{"compound": "TiHf₂C₃", "space_group": "P3̄m1", "method": "SevenNet-l3i5 (machine-learned potential)", "remark": "without LO-TO splitting", "top optical phonon [cm-1]": 638}
{"compound": "WC-type tungsten mononitride", "system": "ε_[11̄00] = -1.6%, uniaxial", "method": "LDA", "remark": "without LO-TO splitting", "top optical phonon [cm-1]": 512}
{"compound": "Hf₂ZrBa₃O₉", "space_group": "P4/mmm", "method": "SevenNet-l3i5 (machine-learned potential)", "remark": "without LO-TO splitting", "top optical phonon [cm-1]": 697}
{"compound": "dolomite-type SrB2SnO6", "space_group": "R-3", "system": "+3% biaxial strain in the (0001) plane, other dimensions held", "method": "PBE", "remark": "without LO-TO splitting", "top optical phonon [cm-1]": 1140}
{"compound": "AlCr₃N", "space_group": "Pm3̄m", "method": "PBEsol", "remark": "without LO-TO splitting", "top optical phonon [cm-1]": 681}
{"compound": "hR3-calcium disilicide", "system": "+2.4% biaxial strain parallel to (0001)", "method": "PET-OMat-S (machine-learned potential)", "remark": "without LO-TO splitting", "top optical phonon [cm-1]": 376, "experimental value": "unstrained CaSi2 (layered Zintl phase, R-3m): highest zone-centre phonon 415 cm⁻¹ (powder, Raman spectroscopy)"}
{"compound": "MoTi", "space_group": "Cmmm", "system": "ε_[001] = +1%, uniaxial", "method": "MACE-MPA-0 (machine-learned potential)", "remark": "without LO-TO splitting", "top optical phonon [cm-1]": 226}
{"compound": "rutile-type vanadium(II) fluoride", "method": "PW91", "remark": "without LO-TO splitting", "top optical phonon [cm-1]": 454}
{"compound": "GaSc₂YN₄", "space_group": "Cm", "method": "PET-MAD-S 1.6 (machine-learned potential)", "remark": "without LO-TO splitting", "top optical phonon [cm-1]": 674}
{"compound": "HfTiSi", "space_group": "P6₃/mmc", "method": "PBE", "remark": "without LO-TO splitting", "top optical phonon [cm-1]": 337}
{"compound": "Al₂Co", "space_group": "I4/mmm", "method": "LDA", "remark": "without LO-TO splitting", "top optical phonon [cm-1]": 476}
{"compound": "AgLiCl₂", "space_group": "P4/mmm", "method": "PBEsol", "remark": "without LO-TO splitting", "top optical phonon [cm-1]": 227}
{"compound": "HgCdTe₂", "space_group": "P4̄m2", "system": "P = 1 GPa", "method": "CHGNet 0.3.0 (machine-learned potential)", "remark": "without LO-TO splitting", "top optical phonon [cm-1]": 126}
{"compound": "Ti₂CN", "space_group": "P3̄m1", "system": "cell parameters taken from Zr₂CN", "method": "PET-MAD-S 1.6 (machine-learned potential)", "remark": "without LO-TO splitting", "top optical phonon [cm-1]": 532}
{"compound": "LiBaP", "space_group": "P-6m2", "method": "PET-MAD-S 1.6 (machine-learned potential)", "remark": "without LO-TO splitting", "top optical phonon [cm-1]": 359}
{"compound": "BaK₃Se₂Br", "space_group": "P4/mmm", "method": "PBEsol", "remark": "without LO-TO splitting", "top optical phonon [cm-1]": 140}
{"compound": "GaTiCl₆", "space_group": "R3", "method": "rVV10", "remark": "without LO-TO splitting", "top optical phonon [cm-1]": 323}
{"compound": "SnGe₅Se₂Te₄", "space_group": "Cm", "method": "PET-OMat-S (machine-learned potential)", "remark": "without LO-TO splitting", "top optical phonon [cm-1]": 176}
{"compound": "PbZnSSe", "space_group": "R3m", "method": "PET-OMat-S (machine-learned potential)", "remark": "without LO-TO splitting", "top optical phonon [cm-1]": 295}
{"compound": "Sc2TaSbN4", "space_group": "P-6m2", "method": "PET-MAD-S 1.6 (machine-learned potential)", "remark": "without LO-TO splitting", "top optical phonon [cm-1]": 679}
{"compound": "Zn₂CdCoO₄", "space_group": "Pm", "method": "MACE-MPA-0 (machine-learned potential)", "remark": "without LO-TO splitting", "top optical phonon [cm-1]": 500}
{"compound": "MoWO₆", "space_group": "P4mm", "system": "ε_[100] = +1.6%, uniaxial", "method": "MACE-MPA-0 (machine-learned potential)", "remark": "without LO-TO splitting", "top optical phonon [cm-1]": 949}
{"compound": "SiGe₃", "space_group": "P4̄m2", "system": "+1.2% biaxial strain parallel to (001)", "method": "Tersoff (force field)", "remark": "without LO-TO splitting", "top optical phonon [cm-1]": 430}
{"compound": "Au₂InSb₃", "space_group": "Imm2", "method": "PET-MAD-S 1.6 (machine-learned potential)", "remark": "without LO-TO splitting", "top optical phonon [cm-1]": 172}